DFT results

1. PbGe2SnTe5 (space group P3m1), at 1 GPa: rev-vdW-DF2 volume 29.4 Å³/atom
2. InTlSe2 (space group I4/mcm), biaxial ε∥ = +1.5%, (001) plane: DFT (LDA) lattice constant a 7.672 Å, lattice constant c 6.861 Å, density 7.849 g/cm³, mean distance to the nearest neighbour 2.854 Å, shortest distance from In to its first shell of neighbours 3.266 Å, longest distance from In to its first shell of neighbours 3.836 Å; vs lab value: unstrained InTlSe2 (I4/mcm): a = 8.075, c = 6.847 Å (diffraction); unstrained InTlSe2 (tetragonal, I4/mcm): density = 7.18 g/cm³ (single crystal, 293 K)
3. Ga3Sb2PAs4 (space group R3m): DFT-PBE density 4.688 g/cm³, mean distance to the nearest neighbour 2.527 Å, lattice constant a 3.998 Å, lattice constant c 60.12 Å, mean distance from the Sb site to its 4 nearest neighbours 2.929 Å
4. ScVTe4 (space group P-6m2): PBE+D3(BJ) density of states within about 0.2 eV of the Fermi level 0.556 states/eV per atom, spin polarisation near the Fermi level -7.05 %, largest spin moment on one atom 0.968 μB
5. InScO3 (space group R3c): MACE-MPA-0 (machine-learned potential) (remark: without LO-TO splitting) top optical phonon 606 cm-1
6. PbZnSSe (space group P6_3mc), in the PbCdSSe lattice: rev-vdW-DF2 hole mass (harmonic mean over directions) 0.596 m_e
7. Sr2RuNbO6 (space group C2/m), uniaxial strain ∥ [010]: +2%: SevenNet-0 (machine-learned potential) energy relative to the unstrained cell 2.227 meV/atom, uniaxial stress, positive in tension 2.775 GPa
8. K2CuSb (space group Cmcm): hybrid DFT (HSE06) calculated band gap 1.81 eV
9. nickel antimonate (NiSb2O6) (space group P-31m), in the NiAs2O6 lattice: DFT-PBE largest spin moment on one atom 1.604 μB; vs lab value: unstrained NiSb2O6 (P42/mnm): ordered moment = 1.6 μB (for Ni, 1.5 K, neutron powder diffraction)
10. LiNbO3-type manganese titanate: DFT-PBEsol (remark: not the ground state) net moment 1.00 μB/atom
11. Cd2Ta2O7 (space group Fd-3m), +4.5% biaxial strain in the (110) plane: DFT-PBEsol (remark: doubtful) hole mass (harmonic mean over directions) 1.095 m_e
12. Sn2SbTaO6 (space group P4/mmm), at 8 GPa: DFT (r2SCAN) density of states within about 0.2 eV of the Fermi level 0.243 states/eV per atom